Computed values

1. scheelite-type CaF4Zn (001) surface, 5.5 Å film: DFT (PBEsol) electron affinity χ 3.05 eV
2. Si2CGe (space group P3m1), (11-20) surface, 3.4 Å film: DFT (r2SCAN) electron affinity χ 4.29 eV
3. quartz (O2Si) (space group P3_221), (0001) surface plane, 10.9 Å film: DFT (PBEsol) electron affinity χ 4.65 eV; vs measured: O2Si (amorphous): electron affinity = 0.9 eV (298 K)
4. HfSe6Zr2 (space group R-3), sheet, 3 layers: HSE06@PBE electron affinity χ 4.73 eV
5. wurtzite GaN (10-10) surface (space group P6_3mc), 11.0 Å film: DFT (r2SCAN) electron affinity χ 3.90 eV; vs measured: electron affinity = 4.06 eV ((10-10) face, scanning tunnelling spectroscopy in vacuum)
6. ordered W0.5Mo0.5Te0.5S1.5, sheet: DFT (PBE) (remark: doubtful) electron affinity χ 5.52 eV
7. HfS4Sn (space group C2/m), sheet, 2 layers: PW91 electron affinity χ 6.29 eV
8. ScInAl2O6 (space group P-3m1), (10-10) surface, 11.2 Å film: DFT-LDA electron affinity χ 4.26 eV